- rhombohedral BaF6Pb [R-3m, no. 166]: WC V/N 15.8 Å³ per atom [measured: volume = 15.08 Å³/atom (diffraction)]
- monoclinic C6Hf2NbTi3 [C2/m, no. 12]: r2SCAN V/N 11.1 Å³ per atom
- rhombohedral GeSi3 [R3m, no. 160], at 1.5 GPa: GW (G0W0 from PBE) theoretical energy gap 1.04 eV
- monoclinic AlLuO3 [Cm, no. 8]: r2SCAN theoretical smallest valence-to-conduction band gap at the same k-point 2.856 eV
- L10 PtZn, under biaxial strain of +1% in the (001) plane: PET-OMat-S (machine-learned potential) V/N 14.7 Å³ per atom [measured: unstrained PtZn (P4/mmm): volume = 14.40 Å³/atom (diffraction)]
- rhombohedral CoCu2Ni2 [R-3m, no. 166]: PET-OMat-S (machine-learned potential) compression modulus 173 GPa
- orthorhombic Hf2NbO8Ti [Pmmm, no. 47]: PET-OMat-S (machine-learned potential) compression modulus 212 GPa
- cubic O3W [Pm-3m, no. 221], under biaxial strain of +2% in the (110) plane: PBEsol V/N 14.1 Å³ per atom [measured: unstrained O3W (P21/c): volume = 13.22 Å³/atom (diffraction)]
- rhombohedral FMn2P [R-3m, no. 166]: PBE (remark: doubtful) directional harmonic mean hole mass ⟨1/mh*⟩⁻¹ 1.458 m_e
- hexagonal NbTe4W [P-6m2, no. 187]: LDA density of states within about 0.2 eV of the Fermi energy 0.558 states/eV per atom
- tetragonal B2NbO8Ta [I-4m2, no. 119]: LDA (remark: doubtful: the result may have an error that comes from the set-up or the analysis) effective mass of electrons 3.71 m_e
- monoclinic Al2Ga2O8Si [C2/m, no. 12]: SevenNet-0 (machine-learned potential) (remark: without LO-TO splitting) highest-frequency Γ mode without LO–TO splitting 837 1/cm
- GaN, under biaxial strain of +1% in the (0001) plane: PBEsol strain energy per atom 2.869 meV per atom, average in-plane stress (tensile positive) 4.133 GPa
- K2ClBr [R-3m]: GW (G0W0 from PBE) theoretical energy gap 7.29 eV
- PtSe2, ultrathin sheet, -1.5% in-plane biaxial strain: PBE+SOC valence band maximum below the vacuum level 5.40 eV
- trigonal As2O6Sr [P-31m, no. 162]: PBEsol G_VRH 61.72 GPa, polycrystalline Young's modulus (Hill) 158.1 GPa, c11 277.4 GPa, c12 109.5 GPa, c13 57.62 GPa
- MgZnTe2 [R-3m]: PBEsol V/N 24.3 Å³ per atom
- tetragonal Hf4N5Ru [I4/mmm, no. 139]: PBE density of states within about 0.2 eV of the Fermi energy 0.336 states/eV per atom
- rhombohedral Ag2Cl6Re [R-3, no. 148]: optB86b-vdW (remark: not the ground state) total magnetic moment per atom 0.33 μ_B/atom
- 24R-SiC [R3m], +0.5% biaxial strain in the (0001) plane: PBEsol V/N 10.4 Å³ per atom [measured: unstrained SiC (24-layer polytype, R3m): volume = 10.37 Å³/atom (diffraction)]
- B11 ZrAg [P4/nmm]: PET-OMAD-S (machine-learned potential) V/N 19.4 Å³ per atom [measured: volume = 19.85 Å³/atom (diffraction)]
- WC-type NTa: SevenNet-l3i5 (machine-learned potential) lowest optical phonon frequency at Γ (imaginary shown as negative) 388.1 1/cm
- tetragonal O6RuSr2Zr [I4/m, no. 87]: SevenNet-l3i5 (machine-learned potential) lowest optical phonon frequency at Γ (imaginary shown as negative) -51.47 1/cm
- hexagonal MoN2Ti [P-6m2, no. 187], under biaxial strain of -3% in the (10-10) plane: PBE V/N 9.6 Å³ per atom
- chalcopyrite As2GeZn [I-42d, no. 122], under biaxial strain of -1.5% in the (110) plane: PBEsol out-of-plane strain ε⊥ for the (110) orientation 0.978 %
- B6AlSb7 [Cm], +2.4% uniaxial strain along [100], other dimensions held: LDA theoretical smallest valence-to-conduction band gap at the same k-point 0.444 eV
- tetragonal Pb6S3Se2Te [P4/mmm, no. 123]: PBE V/N 30.1 Å³ per atom
- CaPtGa [Pnma], +2% uniaxial strain along [100]: PET-OMat-S (machine-learned potential) strain energy per atom 1.902 meV per atom, σ_uniaxial (tensile > 0) 1.455 GPa
- monoclinic Cd3S2Se [Cm, no. 8]: Stillinger-Weber (force field) V/N 25.8 Å³ per atom
- rhombohedral As2MgRu [R3m, no. 160]: PET-OMAD-S (machine-learned potential) V/N 22.8 Å³ per atom
- trigonal CrMo2N6Ta3 [P3m1, no. 156], under biaxial strain of -0.5% in the (0001) plane: PBEsol theoretical energy gap 0.00 eV
- hexagonal Co4GeSi [P-6m2, no. 187]: RPBE density of states within about 0.2 eV of the Fermi energy 1.039 states/eV per atom